PET-OMAD-S+D3(BJ) (machine-learned potential) run on Li5F3Cl2 [R-3m, rhombohedral] finished: mean atomic volume = 10.8 Å³/atom
DFT-PBEsol run on Zr2N2S [P63/mmc] finished: hole eff. mass (directional harmonic avg.) = 0.449 m0
DFT-PBE run on CuPt-type InGaP2, +1.5% (0001) biaxial strain (remark: without LO-TO splitting) finished: top zone-centre optical mode = 333 cm-1 [expt.: unstrained InGaP2 (alloy, F-43m): highest zone-centre phonon 372 cm⁻¹ (infrared transmission)]
DFT-PBE run on Co4GeSi3 [R3, rhombohedral], -1% uniaxial strain parallel to [11-20] finished: mean atomic volume = 11.3 Å³/atom
MACE-MPA-0 (machine-learned potential) run on TaNbP2 [Pmm2, orthorhombic], -0.5% (010) biaxial strain finished: strain energy Es = 0.924 meV atom⁻¹, average in-plane normal stress (+ tensile, − compressive) = -1.921 GPa
DFT-PBE run on TaNb2N3 [R32, rhombohedral], -3% (0001) biaxial strain finished: strain energy Es = 50.20 meV atom⁻¹, average in-plane normal stress (+ tensile, − compressive) = -25.36 GPa
PET-OMAD-S (machine-learned potential) run on rock-salt MgSe finished: longitudinal wave velocity of the polycrystalline aggregate = 5.307 km s⁻¹, polycrystalline transverse sound velocity = 3.157 km s⁻¹, Debye temperature from elastic wave velocities = 382.1 K
r2SCAN+D3(BJ) run on B2NP [P-6m2, hexagonal], P = 2 GPa finished: a = 2.896 Å, c-axis lattice parameter = 6.832 Å, density = 2.228 g cm⁻³, average nearest-neighbor distance ⟨dNN⟩ = 1.672 Å, shortest B–neighbor distance in the first coordination shell = 1.672 Å, longest B bond length in the first coordination shell = 1.672 Å
PET-OMat-S (machine-learned potential) run on Rb2AgMnF6 [Fm-3m], +1.6% uniaxial strain along [111] finished: strain energy Es = 0.552 meV atom⁻¹, uniaxial tensile stress (negative in compression) = 0.646 GPa
DFT-PBE run on Fe3In2 [R-3m, rhombohedral] (remark: doubtful: it includes the strain energy of another functional's geometry) finished: heat of formation = 0.13 eV atom⁻¹
DFT-PBEsol run on InSbSe4 [Cmmm, orthorhombic] finished: mean atomic volume = 27.5 Å³/atom
DFT-r2SCAN run on Ta3VO8 [P2/m, monoclinic], -1% (001) biaxial strain (remark: doubtful) finished: strain energy Es = 1.596 meV atom⁻¹
DFT-PBEsol run on WP [P-6m2] finished: Debye temperature from elastic wave velocities = 476.1 K [expt.: WP (Pnma): Debye temperature 472 K (single crystal, calorimetric, low-temperature specific heat)]
DFT-PBEsol run on KSbO3 [Pnma, orthorhombic], -1.2% (100) biaxial strain finished: longest Sb bond length in the first coordination shell = 1.989 Å, ε⊥ (normal to the (100) plane) = 0.623 %
DFT-r2SCAN run on TaB2 [P6/mmm, hexagonal], at the lattice parameters of VB2 finished: near-Fermi-level density of states (DOS, window half-width ≈ 0.2 eV) = 0.225 states/eV per atom, mean Fermi velocity ⟨vF⟩ = 11.42 10⁵ m/s
PET-MAD-S 1.6 (machine-learned potential) run on Ta3NbO10 [Pm, monoclinic], +2.4% (001) biaxial strain finished: mean atomic volume = 18.8 Å³/atom
DFT-PBEsol run on ZrPtS4 [P2/m, monoclinic], -3% uniaxial strain parallel to [010] (remark: doubtful) finished: conduction-band effective mass = 0.41 m0
DFT-PBEsol run on WGeO4 [Cmmm, orthorhombic] finished: near-Fermi-level density of states (DOS, window half-width ≈ 0.2 eV) = 0.285 states/eV per atom
vdW-DF2 run on GeSb2S2Te2 [R-3m, rhombohedral] finished: mean atomic volume = 30.5 Å³/atom
PBEsol+SOC run on W2NbMoGe2Si6 [Pm, monoclinic] finished: near-Fermi-level density of states (DOS, window half-width ≈ 0.4 eV) = 0.236 states/eV per atom
GFN1-xTB (tight binding) run on Ge2Si3 [R3m, rhombohedral], +2.4% (0001) biaxial strain finished: strain energy Es = 12.75 meV atom⁻¹, average in-plane normal stress (+ tensile, − compressive) = 3.512 GPa
PET-OMat-S (machine-learned potential) run on ferroelectric orthorhombic HfO2 finished: mean atomic volume = 11.2 Å³/atom [expt.: HfO2 (P21/c): volume 11.53 Å³/atom (diffraction)]
GFN1-xTB (tight binding) run on NiSi2 [Fm-3m, cubic], +1.5% (001) biaxial strain finished: mean atomic volume = 15.0 Å³/atom [expt.: unstrained NiSi2 (Fm-3m): volume 13.17 Å³/atom (diffraction)]
DFT-PBEsol run on CdHgSSe [P3m1, trigonal] (remark: without LO-TO splitting) finished: top zone-centre optical mode = 258 cm-1
PET-MAD-S 1.6+D3(BJ) (machine-learned potential) run on Sc5GaN6 [C2/m], on the lattice of Sc5InN6 finished: Hill-averaged shear modulus GH = 128.5 GPa, VRH-averaged elastic modulus E = 308.8 GPa, ν_VRH = 0.201, longitudinal wave velocity of the polycrystalline aggregate = 8.632 km s⁻¹, polycrystalline transverse sound velocity = 5.280 km s⁻¹, Debye temperature from elastic wave velocities = 772.1 K
SCAN run on Ga3B3N5P [P3m1, trigonal] finished: theoretical band gap = 0.00 eV
WC run on CdZnSiO4 [Imma] (remark: doubtful) finished: hole eff. mass (directional harmonic avg.) = 1.519 m0
HSE06@PBE run on WMo3S8 [Pmm2, orthorhombic], P = 1.5 GPa finished: theoretical Eg^dir = 1.873 eV
DFT-PBEsol run on Mn2STe [Pm, monoclinic], +0.75% uniaxial strain parallel to [100] (remark: doubtful: the gap is so narrow that the bands may be inverted) finished: hole eff. mass (directional harmonic avg.) = 0.502 m0
revTPSS run on SrHfRu6Si4 [P6/mmm] finished: near-Fermi-level density of states (DOS, window half-width ≈ 0.4 eV) = 0.830 states/eV per atom
SevenNet-l3i5 (machine-learned potential) run on Zn2SnGeO6 [R3], -0.75% biaxial strain in the (0001) plane finished: mean atomic volume = 10.8 Å³/atom
SevenNet-l3i5 (machine-learned potential) run on FeCo2 [R3m, rhombohedral], -3% (10-10) biaxial strain (remark: doubtful) finished: mean atomic volume = 11.0 Å³/atom